DFT results

With r²SCAN, we obtain for the Na-Hf-Tc-Au compound NaHf4Tc3Au2 (P4/mmm, No. 123) a cell volume per atom of 18.6 Å³ per atom. With r²SCAN+U, we obtain for PbNiTeO6 (P312, No. 149) a cell volume per atom of 13.3 Å³ per atom. Calculations on rock-salt TiN (Fm-3m) with r²SCAN yield a cell volume per atom of 9.5 Å³ per atom. When it is measured, the volume is 9.51 Å³/atom (diffraction). Calculations on Sc2MgZrAs4 (scandium magnesium zirconium arsenide) (I4/mmm, No. 139) with BEEF-vdW yield a cell volume per atom of 21.0 Å³ per atom. Calculations on Ca2Pt3O8 (calcium platinum oxide) (R-3m, No. 166) with r²SCAN yield a cell volume per atom of 13.2 Å³ per atom. Experimentally, it has a volume of 13.13 Å³/atom (diffraction). Calculations on Ba2ThO4 (barium thorium oxide) (Pbam, No. 55) with PBEsol yield a cell volume per atom of 18.8 Å³ per atom. Calculations on WMoO6 (tungsten molybdenum oxide) (P-1, No. 2) with r²SCAN+rVV10 yield a cell volume per atom of 12.3 Å³ per atom. With r²SCAN, we obtain for LaIrGe2 (lanthanum iridium germanide) (Cmcm, No. 63) a cell volume per atom of 20.9 Å³ per atom. With r²SCAN+U, we obtain for CoO2H (R-3m, No. 166) a cell volume per atom of 7.6 Å³ per atom. When CoO2H (P63/mmc) is measured, the volume is 7.77 Å³/atom (diffraction). With r²SCAN, we obtain for the Sr-Sc-Ru compound SrSc5Ru4 (P4/nmm, No. 129) a cell volume per atom of 22.6 Å³ per atom. Calculations on K3SbSe4 (R3c, No. 161) with r²SCAN+rVV10 yield a cell volume per atom of 31.4 Å³ per atom. When it is measured, the volume is 31.74 Å³/atom (diffraction). Calculations on ScHf10N12 (scandium hafnium nitride) (P3m1, No. 156) with r²SCAN yield a cell volume per atom of 11.8 Å³ per atom.